DFT results

r2SCAN+U predicts that Gd2FeCrO6 (P2_1/c) has a shear modulus of 94 GPa and a Young's modulus of 242 GPa.
HSE06 gives K2LiRhH6 (Fm-3m) a computed band gap of 3.89 eV.
r2SCAN predicts that HfZr3C2 (Amm2) has a formation energy of -0.68 eV/atom.
r2SCAN predicts that InWN3 (Pna2_1) has a formation energy of -0.23 eV/atom.
r2SCAN gives HfMnSiH (P4/nmm) a formation energy of -0.56 eV/atom.
r2SCAN gives ilmenite-type MgGeO3 (R-3) a volume of 9.7 Å³/atom. Experiment gives it a volume of 9.67 Å³/atom (diffraction).
r2SCAN predicts that the LiFe4N4(014) surface (P2_1/m) has a surface energy of 0.94 J/m2.
r2SCAN gives LiMgH3 (C2/m) a computed least direct gap of 4.22 eV.